Simulation summary

GdGa3O6 in Cm, biaxial ε∥ = +2.4%, (001) plane by PBE => volume per atom 13 Å^3/atom
Ti3Fe5P4 in Pm by PBE => volume per atom 12 Å^3/atom
lithium zinc phosphate in I-4, +1% strain applied along the [001] axis by PBE => calculated bandgap energy 4.3 eV
ordered YTa0.5Nb0.5O4 in P2 by HSE06@PBE => calculated direct gap Eg,dir 5.837 eV
ZrO2 in P42/nmc, -2.25% uniaxial strain along [110] by rigid-ion Morse (force field) (remark: doubtful) => volume per atom 11 Å^3/atom; vs experimental value: unstrained ZrO2 (P42/nmc): volume 11.16 Å³/atom (diffraction)
ScTaB2 in Pmn21, +1.5% uniaxial strain along [010] by LDA => electronic density of states near the Fermi level (within about 0.2 eV) 0.524 states/eV per atom
ordered In0.5Al0.5N in P3m1 by GW (G₀W₀@PBE) => calculated bandgap energy 1.5 eV; vs experimental value: In0.5Al0.5N (alloy, wurtzite, P63mc): optical gap 2.56 eV (film, sputtered on sapphire, degenerate n-type 10^20-10^21 cm-3, Burstein-Moss shifted)
ordered NiSi0.75Ge0.25 in Pm, biaxial ε∥ = -0.75%, (001) plane by PET-OMat-S (machine-learned potential) => volume per atom 12 Å^3/atom